First-principles data

* lithium cyanate (LiOCN) (R3m): HSE06 hybrid DFT theoretical lowest direct bandgap 6.49 eV
* Sr2HfZrO6 (P21/c): GGA-PBE magnetization M 0.00 Bohr magnetons per atom
* vanadium pentoxide (V2O5) (Fdd2): r2SCAN meta-GGA V/N 19.2 Å³/atom [experiment: V2O5 (Pmmn): volume = 12.80 Å³/atom (292 K, diffraction)]
* Pb3PO2F7 (Pm): r²SCAN+rVV10 formation energy -2.54 eV atom⁻¹
* Ra2PbFeO6 (P4mm): r2SCAN meta-GGA magnetization M 0.00 Bohr magnetons per atom
* Sr2FeO2(BO3) (Pnma): r2SCAN meta-GGA V/N 12.0 Å³/atom
* CsKP3 (Fmmm): LAK theoretical band gap 1.09 eV
* Ti2Mn2CuAl (C2/m): r2SCAN meta-GGA density ρ 5.52 g/cc, cohesive energy E_c 4.12 eV atom⁻¹, Fermi-level density of states 0.44 per eV per atom
* sodium sulfite (Na2SO3) (P-3), compare: mixture: LDA against the same mixture LDA energy relative to the mixture of competing phases 48 meV per atom
* LuPt2Si2 (I4/mmm): r2SCAN meta-GGA V/N 16.7 Å³/atom [experiment: volume = 16.67 Å³/atom (diffraction)]
* GePN3 (Cc): r2SCAN meta-GGA magnetization M 0.00 Bohr magnetons per atom
* sodium hydroxide (NaOH) (Pbcm): r²SCAN+D3 formation energy -1.49 eV atom⁻¹ [experiment: NaOH (rhombic, Cmcm): formation enthalpy = -425 kJ/mol (298 K)]
* LiBaBr3 (I4/mcm): r²SCAN+rVV10 V/N 27.7 Å³/atom
* Cd3Si13P12Cl10 (P3): r²SCAN+rVV10 V/N 23.4 Å³/atom
* Ca5La3As6 (R3): r2SCAN meta-GGA magnetization M 0.00 Bohr magnetons per atom
* SrOsO4(OH)2 (P1): r2SCAN meta-GGA density ρ 4.41 g/cc, E_hull (compound itself excluded from the hull) 23 meV per atom, cohesive energy E_c 4.65 eV atom⁻¹